| Crystal | Symmetry | Functional | Remark | Volume [Å³/atom] | lab value |
|---|---|---|---|---|---|
| hexagonal Pt3Sn | P6_3/mmc | r²SCAN | - | 16.4 | Pt3Sn (Pm-3m): volume 16.00 Å³/atom (diffraction) |
| monoclinic Al2InGaSe2S2 | Cm | r2SCAN+D3(BJ) | - | 24.4 | - |
| monoclinic BaCaAl4O8 | Pm | PBEsol | - | 11.3 | - |
| CuAl2-type Ta2Ni | - | vdW-DF-cx | - | 15.3 | volume 15.55 Å³/atom (diffraction) |
| orthorhombic NiPt3Ge2 | Pmc2_1 | r²SCAN | - | 15.0 | - |
| NbAu2 | P6/mmm | r²SCAN | - | 17.2 | volume 16.69 Å³/atom (diffraction) |
| monoclinic Zr2TaSe2S3Te | Cm | r2SCAN+rVV10 | - | 24.1 | - |
| CoNi2Al2 | R-3m | EAM (force field) | - | 12.1 | - |
| orthorhombic Lu6PS4 | Cmcm | r2SCAN+rVV10 | - | 20.0 | - |
| tetragonal FeRh5Pt4 | P4/mmm | PBEsol | not the ground state | 13.9 | - |
| SiTe2 | Ibam | HSE06+D3 | - | 36.5 | - |
| orthorhombic In4TeS3 | Fmm2 | PBEsol | - | 26.2 | - |
| triclinic Ta2Nb2AsP7 | P1 | PET-OMat-S (machine-learned potential) | - | 16.5 | - |
| monoclinic Ni4Au2CuAgPb8 | C2/m | PBEsol | - | 20.8 | - |
| tetragonal Pd4AuCu | P4/mmm | PET-OMat-S (machine-learned potential) | - | 15.2 | - |
| orthorhombic LaTeO | Cmce | SevenNet-0 (machine-learned potential) | - | 24.0 | - |